DFT results

B19 NbPt / PET-OMAD-S (machine-learned potential) / formation energy: -0.65 eV per atom
MgTiCu2Ga2 (space group P-3m1) / DFT-PBEsol / formation energy: -0.32 eV per atom
La2ZrTaGe2 (space group Immm) / PET-OMat-S (machine-learned potential) / formation energy: -0.55 eV per atom
Sr2CN2F2 (space group P-3m1) / DFT (r2SCAN) / formation energy: -2.42 eV per atom
ordered Sc0.75In0.25N (space group Pmmm) / DFT (LDA) / formation energy: -1.74 eV per atom
ordered Y2As0.5Sb0.5Bi (space group Cmmm) / hybrid DFT (HSE06) / formation energy: -1.34 eV per atom
Ni2PdGe (space group P4/mmm) / r2SCAN+rVV10 / formation energy: -0.24 eV per atom
Cd4Hg2Se2TeS3 (space group C2) / hybrid DFT (HSE06) / formation energy: -0.57 eV per atom
RhCu (space group P4/nmm) / PET-OMAD-S (machine-learned potential) / formation energy: 0.03 eV per atom
Cs3AgAuI (space group I4/mmm) / MS-PBEl / formation energy: -0.57 eV per atom
Rb3AuI2 (space group I4/mmm) / r2SCAN+D3(BJ) / formation energy: -1.34 eV per atom
PbGe2Si5 (space group P3m1) / MS1 / formation energy: 0.18 eV per atom
ordered Cd0.4Zn0.6S0.8Se0.2 (space group I-4m2) / MACE-MPA-0+D3(BJ) (machine-learned potential) / formation energy: -0.75 eV per atom
Sc3Rh2Pt (space group P4/mmm) / PET-MAD-S 1.6 (machine-learned potential) / formation energy: -1.18 eV per atom
NbNi (space group P21/m) / DFT (LDA) / formation energy: -0.19 eV per atom [measured: Nb6.5Ni6.5 (alloy, R-3m): formation enthalpy = -293.8 kJ/mol (calorimetry)]
Zn3BeN2O (space group P4/mmm) / DFT (r2SCAN) / formation energy: -0.51 eV per atom